## ordered Sn₀.₇₅Ge₀.₂₅O₂ (#12), +1% biaxial strain in the (001) plane
rigid-ion Morse (force field) results
strain energy per atom: 2.509 meV per atom
mean in-plane stress (negative in compression): 3.528 GPa

## low cristobalite (silicon dioxide), +1% biaxial strain in the (100) plane
HSE06@PBE results
computed minimum direct band gap: 7.377 eV
measured: unstrained SiO2 (P42/mnm): optical gap 8.75 eV (single crystal, 290 K, optical absorption threshold)

## Na4ZnPAs (R3m)
DFT (r2SCAN) results
m_h* (harmonic average over directions): 0.810 m_0

## germanium monoselenide (GeSe), two-dimensional (2D) nanosheet
HSE06@PBE results
valence band maximum below the vacuum level: 4.40 eV

## ordered CdSe₀.₅Te₀.₅ (#156), +1.5% biaxial strain in the (0001) plane
PBE+D3 results
lowest Γ-point phonon frequency excluding acoustic modes (imaginary reported as negative): 27.26 cm^-1

## ordered Sn₀.₂Si₀.₈ (#8), +2.4% biaxial strain in the (001) plane
GFN1-xTB (tight binding) results
atomic volume: 24.5 Å³ per atom

## GeSiN₂O (#9)
optB88-vdW results
remark: doubtful: it includes the strain energy of another functional's geometry
heat of formation: -1.18 eV atom⁻¹

## TiMoN₂ (#166)
DFT (PBE) results
heat of formation: -0.92 eV atom⁻¹

## CoNiGe₂ (#31), +2% biaxial strain in the (001) plane
PET-OMAD-S (machine-learned potential) results
atomic volume: 13.0 Å³ per atom

## B27 iron monoboride, +1.6% biaxial strain in the (001) plane, other dimensions held
DFT (PBEsol) results
magnetization M: 0.58 μB/atom
measured: unstrained FeB (Pnma): saturation moment per atom 0.56 μB (extrapolated to 0 K)

## Ga5P2As2Sb (Imm2)
GFN1-xTB (tight binding) results
lowest Γ-point phonon frequency excluding acoustic modes (imaginary reported as negative): 31.81 cm^-1

## ordered Zn₀.₅Cd₀.₅Te (#123)
DFT (r2SCAN) results
mean density of states in a window of roughly ±0.2 eV centred on E_F: 0.420 states/eV per atom
mean Fermi velocity ⟨v_F⟩: 4.826 10⁵ m/s

## gamma-elemental iron
DFT (PBE) results
magnetization M: 2.67 μB/atom
measured: Fe (fcc, Fm-3m): saturation moment per atom 2.5 μB (film, metastable fcc, epitaxial, high-spin, lattice constant 3.65 A)

## SnSiC2 (P63mc), -1.5% uniaxial strain along [0001]
WC results
remark: doubtful: it includes the strain energy of another functional's geometry
strain energy per atom: 3.291 meV per atom

## InGa₃As₂Sb₂ (#35), +1% biaxial strain in the (001) plane
DFT (PBE) results
atomic volume: 28.6 Å³ per atom

## Mg₃Y₂As₄ (#215), +0.75% biaxial strain in the (001) plane
mBJ results
effective mass of electrons: 0.51 m_0

## In₃GaSe₃S, two-dimensional (2D) nanosheet, +1.5% biaxial strain in its plane
DFT-LDA results
valence band maximum below the vacuum level: 5.94 eV

## ordered Si₂.₅Ge₀.₅C₂ (#8), +6.75% shear strain between [100] and [010]
SCAN results
mean density of states in a window of roughly ±0.2 eV centred on E_F: 0.102 states/eV per atom

## In4GaAlP6 (Pm), +3% uniaxial strain along [100], other dimensions held
DFT (PBE) results
computed minimum direct band gap: 0.578 eV

## MgCd₄S₃Se₂ (#8)
SevenNet-0 (machine-learned potential) results
modulus of rigidity (Hill average): 24.58 GPa
polycrystalline Young's modulus (Hill): 65.40 GPa
Voigt-Reuss-Hill Poisson ratio ν_VRH: 0.331
longitudinal wave velocity of the polycrystalline aggregate: 4.158 km s⁻¹
shear sound speed (polycrystalline): 2.092 km s⁻¹
elastic-constant Debye temperature T_D: 251.1 K

## ordered In₀.₇₅Ga₀.₂₅P (#8), -1.5% biaxial strain in the (001) plane
DFT-LDA results
remark: doubtful: the gap is so narrow that the bands may be inverted
effective mass of electrons: 0.04 m_0

## HfTiO4 (C2/m), +4.5% biaxial strain in the (001) plane, other dimensions held
DFT (r2SCAN) results
remark: doubtful
m_h* (harmonic average over directions): 3.683 m_0

## zirconium disilicide (ZrSi₂) (#70), on the lattice of TaSi2
CHGNet 0.3.0 (machine-learned potential) results
lowest Γ-point phonon frequency excluding acoustic modes (imaginary reported as negative): 107.0 cm^-1

## ordered Cd₀.₂₅Hg₀.₇₅Br₂ (#111)
PBE+D3(BJ) results
cell length a: 5.912 Å
cell parameter along the c axis: 11.40 Å
density ρ: 5.640 g/cc
average nearest-neighbor distance ⟨d_NN⟩: 2.652 Å
shortest Br–neighbor distance in the first coordination shell: 2.633 Å
longest Br–neighbour distance in the first coordination sphere: 2.668 Å